DFT results

FePb4S2Te3 [I4mm]
functional: DFT (PBEsol)
average volume per atom: 28 A^3/atom

Ta₂NaAgO₆ [Amm2]
functional: HSE06@PBE
calculated band gap Eg: 4.0 eV

MoAl₂O₆ [P3̄1m]
functional: HSE06 hybrid DFT
calculated band gap Eg: 3.0 eV

CuGeF₄ [C2/c], at 9 GPa
functional: AM05
net magnetic moment μ: 0.2 μB per atom

C13H6F3I2N [P212121]
functional: rVV10
average volume per atom: 14 A^3/atom
observed: volume = 13.91 Å³/atom (120 K, diffraction)

Y7Ni2TeSe [Imm2]
functional: r2SCAN meta-GGA
density of states within about 0.4 eV of the Fermi energy: 0.833 states/eV per atom

Co₄MoTi₅ [P4/mmm]
functional: EAM (force field)
second-order elastic constant C44: 86.41 GPa
Poisson's ratio νH in the Hill approximation: 0.350
aggregate compressional wave velocity VP: 5.496 km s⁻¹
polycrystalline transverse sound velocity: 2.642 km s⁻¹
Debye temperature from elastic constants: 360.7 K

CoCaF₅ [C2/m]
functional: DFT-LDA
net magnetic moment μ: 0.0 μB per atom